{"formula": "KAg2YCl6", "sg": "R-3", "xc": "GW (G₀W₀@HSE06)", "computed smallest direct gap [eV]": 5.988}
{"formula": "MoSi2-type Ti2Pd", "sg": "I4/mmm", "case": "-3% biaxial strain in the (100) plane", "experimental value": "unstrained Ti2Pd (I4/mmm): volume 16.00 Å³/atom (diffraction)", "xc": "MS-B86bl", "mean atomic volume [Å³ per atom]": 16}
{"formula": "tetragonal TaOsRh2", "sg": "P4/mmm", "xc": "r2SCAN", "DOS near E_F (about ±0.2 eV) [states/eV per atom]": 0.690, "average Fermi velocity [10⁵ m/s]": 5.031}
{"formula": "TiMoPt2Al4", "sg": "Pmmm", "xc": "HSEsol", "computed E_g [eV]": 0.0}
{"formula": "cubic Ba2LaBiO6", "sg": "Fm-3m", "xc": "PBEsol", "Voigt–Reuss–Hill shear modulus [GPa]": 34.13, "isotropic Young's modulus in the Voigt–Reuss–Hill (VRH) scheme [GPa]": 93.29, "elastic tensor component C11 [GPa]": 231.7, "elastic tensor component C12 [GPa]": 59.26, "elastic tensor component C44 [GPa]": 16.23}
{"formula": "Ta3Ga", "sg": "Pm-3n", "xc": "MS-B86bl", "DOS near E_F (about ±0.2 eV) [states/eV per atom]": 1.305}
{"formula": "tetragonal ordered Mg0.2Cd0.4Hg0.4Se", "sg": "I-4m2", "case": "-1.2% uniaxial strain along [110]", "xc": "MACE-MPA-0 (machine-learned potential)", "remark": "without LO-TO splitting", "maximum zone-center phonon frequency (no LO-TO splitting) [cm⁻¹]": 272}
{"formula": "hexagonal BaRh3Ge2", "sg": "P6/mmm", "xc": "SevenNet-0 (machine-learned potential)", "Voigt–Reuss–Hill shear modulus [GPa]": 41.42, "isotropic Young's modulus in the Voigt–Reuss–Hill (VRH) scheme [GPa]": 111.8, "elastic tensor component C11 [GPa]": 156.5, "elastic tensor component C12 [GPa]": 83.77, "elastic tensor component C13 [GPa]": 117.0, "elastic tensor component C33 [GPa]": 206.8}
{"formula": "Ga3Al2BP6", "sg": "P3m1", "case": "on the lattice of Ga3Al2BAs6", "xc": "PET-OMat-S (machine-learned potential)", "remark": "without LO-TO splitting", "maximum zone-center phonon frequency (no LO-TO splitting) [cm⁻¹]": 642}
{"formula": "tetragonal MgCoO2", "sg": "P4/mmm", "xc": "SOGGA", "remark": "not the ground state", "formation energy [eV per atom]": -1.6}
{"formula": "rhombohedral ZnGeN2", "sg": "R-3m", "xc": "PET-OMat-S (machine-learned potential)", "lowest zone-center optical phonon frequency (negative if imaginary) [cm⁻¹]": 86.34, "lattice thermal conductivity (κ_xx + κ_yy + κ_zz)/3 at room temperature [W/(m K)]": 4.731, "κ_L (⊥ c, 300 K) [W/(m K)]": 5.393, "c-axis κ_lat at room temperature [W/(m K)]": 3.406, "isotropic average of the lattice thermal conductivity tensor at room temperature in the absence of isotopic disorder [W/(m K)]": 4.786}
{"formula": "monoclinic ordered SiSe1.5S0.5", "sg": "C2", "xc": "PBEsol+D3(BJ)", "remark": "doubtful", "m_h* (harmonic average over directions) [m_e]": 0.809}
{"formula": "hexagonal V3Te4", "sg": "P6_3/m", "xc": "PET-MAD-S 1.6 (machine-learned potential)", "remark": "without LO-TO splitting", "maximum zone-center phonon frequency (no LO-TO splitting) [cm⁻¹]": 292}
{"formula": "trigonal KYTe2", "sg": "P-3m1", "xc": "PBEsol", "elastic tensor component C13 [GPa]": 16.16, "elastic tensor component C33 [GPa]": 55.70, "elastic tensor component C44 [GPa]": 16.78, "VRH Poisson's ratio": 0.257, "polycrystalline longitudinal sound velocity [km/s]": 3.400, "transverse wave speed c_T in a polycrystalline solid [km/s]": 1.944}
{"formula": "wurtzite CdTe", "case": "+2% biaxial strain in the (11-20) plane", "experimental value": "CdTe (P63mc): band gap 1.47 eV (film, UV-Vis absorption)", "xc": "HSE06", "computed E_g [eV]": 1.3}
{"formula": "rhombohedral ordered Mg0.5Zn0.5O", "sg": "R3m", "case": "-4.5% uniaxial strain along [11-20]", "experimental value": "Mg0.5Zn0.5O (alloy, P63mc): band gap 4.5 eV (film)", "xc": "HSE06", "computed E_g [eV]": 3.3}